Simulation summary

Compound & Space group & System & observed & Theory & Remark & Result \\
\hline
rock-salt GeS & Fm-3m & - & - & r2SCAN+rVV10 & - & energy per atom referenced to the Pnma structure 93.19 meV/atom \\
hexagonal tin dioxide & P6$_4$22 & - & SnO2 (rutile, P42/mnm): band gap 3.7 eV (0 K) & HSE03 & - & calculated band gap 3.48 eV \\
high tridymite (silica) & - & - & a = 5.01, c = 8.18 Å (α-tridymite, hexagonal cell), density 2.2 g/cm³ (high tridymite, high-temperature form) & PBEsol & - & unit-cell edge length a 5.259 Å; c lattice constant 8.582 Å; ρ 1.942 g cm⁻³; average nearest-neighbor distance ⟨d$_{NN}$⟩ 1.610 Å; shortest bond length from O to its first coordination sphere 1.610 Å; largest O–ligand distance in the first coordination shell 1.610 Å \\
tetragonal MoRe$_2$O$_9$ & P4/mmm & - & - & PBE & - & N(E) within ~0.4 eV of E$_F$ 0.173 states/eV per atom \\
Zn2PCl & - & sheet & - & PBEsol & doubtful & E$_{vac}$ − E$_{VBM}$ 4.18 eV \\
InGa4Al3N8 & Cm & +3% uniaxial strain along [001] & - & HSE06@PBE & - & calculated band gap 2.72 eV \\
MgZnGe2O6 & R3 & -2.4% uniaxial strain along [11-20] & - & PBE+D3(BJ) & - & calculated band gap 2.73 eV \\
tetragonal lead titanate & - & +0.8% axial strain in the [110] direction & unstrained PbTiO3 (P4mm): volume 12.63 Å³/atom (diffraction) & LDA & - & volume 12.0 Å^3/atom \\
tetragonal Cd$_5$SeTe$_4$ & I-4 & - & - & LDA & - & effective mass of electrons 0.04 m₀ \\
CsCl-type ScAl & - & under biaxial strain of +4.5% in the (111) plane, other dimensions fixed & - & PBE & without LO-TO splitting & highest optical phonon frequency at Γ 274 1/cm \\
Li2HgCrF7 & Ima2 & - & - & PBE+U & - & unit-cell edge length a 11.12 Å; b 6.656 Å; c lattice constant 7.587 Å \\
tetragonal In$_5$PAs$_4$ & I-4 & under biaxial strain of +2% in the (001) plane & - & GFN1-xTB (tight binding) & - & strain energy 3.311 meV/atom; direction-averaged in-plane stress σ$_{ip}$ (positive for tension) 0.948 GPa \\
Ca2CrNiO6 & P4/mmm & - & - & PBEsol & - & volume 10.2 Å^3/atom \\
rhombohedral Ge$_2$SiN$_4$ & R3m & under biaxial strain of +3% in the (11-20) plane & - & PBEsol & doubtful & direction-averaged hole mass m$_h$ (harmonic mean) 0.718 m₀ \\
In2AsSb & P-4m2 & +3% biaxial strain in the (001) plane & - & PBEsol & - & direction-averaged in-plane stress σ$_{ip}$ (positive for tension) 1.707 GPa \\
cubic BST50 & Fm-3m & under biaxial strain of +1.5% in the (001) plane & - & LDA & - & direction-averaged in-plane stress σ$_{ip}$ (positive for tension) 5.581 GPa \\